Calculated properties

formula; space group; functional; remark; net moment [μB per atom]; expt.
LaNiC2; Amm2; DFT-PBEsol; -; 0.00; -
K8Gd8O13N3H3; R-3m; DFT (r2SCAN); the magnetic order is undecided; 0.20; -
Nb2AuN; Cmcm; DFT (r2SCAN); -; 0.00; -
Lu20Pa3HfZrAl15C32; Cm; DFT (r2SCAN); -; 0.00; -
Y17MnGa5HfO36; Cm; DFT (r2SCAN); the magnetic order is undecided; 0.08; -
Zn3SbTe2; Cmc21; DFT (r2SCAN); -; 0.00; -
beta-SiC; -; DFT (r2SCAN); -; 0.00; -
BaPt; P63/mmc; r²SCAN+rVV10; -; 0.00; -
SrLaZnTaO6; P21; hybrid DFT (HSE06); -; 0.00; -
SnSiO4; I41md; DFT (r2SCAN); -; 0.00; -
WNiB; P-62m; DFT (r2SCAN); -; 0.00; -
InSnI4; P1; DFT (r2SCAN); -; 0.00; -
Ta2S; P4/nmm; DFT (r2SCAN); -; 0.00; -
Ga4As3P; P-43m; r²SCAN+rVV10; -; 0.00; -
Li2BaBi4O12; C2/m; r²SCAN+rVV10; -; 0.00; -
MgAgAs-type DyPdSb; -; r²SCANh; 4f moments left out; 0.00; -
Mn2FeAlC; P4/mmm; DFT (r2SCAN); -; 0.00; -
Pt2Te3; R-3m; r²SCAN+D4; -; 0.00; -
Ba2LuSi2O2Se4F3; P4/mmm; DFT (r2SCAN); -; 0.00; -
Cs8RaTi2O9; P1; DFT (r2SCAN); -; 0.00; -
MoRe7Al4; P2/m; DFT (r2SCAN); -; 0.00; -
SnGe3Te4; R-3m; r²SCAN+rVV10; -; 0.00; -
Li4BiCu3Sb6S14; P3; DFT (r2SCAN); -; 0.00; -
Zr4Ti3Ge2C6; P63/mmc; DFT-PBEsol; -; 0.00; -
NiPdTe3; P63mc; r²SCAN+rVV10; -; 0.00; -
Nb3VO10; C2/m; DFT (r2SCAN); -; 0.00; -
Ca3BeV12O32; P1; hybrid DFT (HSE06); the magnetic order is undecided; 0.08; -
MgCdS2; I-42d; r²SCAN+rVV10; -; 0.00; -
La3BiTe3; P213; r²SCAN+rVV10; -; 0.00; -
CoPt; I41/amd; DFT (r2SCAN); -; 1.21; CoPt (P4/mmm): net moment = 1.2 μB/atom
NaSrSc2Zn6; R3m; r²SCAN+rVV10; -; 0.00; -
Ta4Mo3PtC2N4; P-6m2; DFT-PBEsol; -; 0.00; -